* rhombohedral Cs2SN2 (space group R-3m, No. 166): AM05 average electron effective mass 1.18 m0
* tetragonal Sc5TiW2Zn4 (space group I4mm, No. 107): r²SCAN D_calc 6.901 g cm⁻³, mean nearest-neighbour distance 2.818 angstrom, length of lattice vector a 4.634 angstrom, cell length c 20.21 angstrom, average distance from Ti to its 8 nearest neighbors 2.799 angstrom, average distance from Sc to its 8 nearest neighbors 2.879 angstrom
* InGaO3 (space group R32): r²SCAN volume 11.1 Å3/atom [observed: InGaO3 (P63/mmc): volume = 11.42 Å³/atom (diffraction)]
* Ca4ZnSe5 (space group I-4m2): PBEsol elastic stiffness coefficient c13 36.53 GPa, elastic stiffness coefficient c33 53.86 GPa, elastic stiffness coefficient c44 4.95 GPa, polycrystalline Poisson's ratio ν (Hill average) 0.440, speed of sound (longitudinal, polycrystalline) 3.707 km s⁻¹, transverse sound velocity vt of the polycrystalline aggregate 1.217 km s⁻¹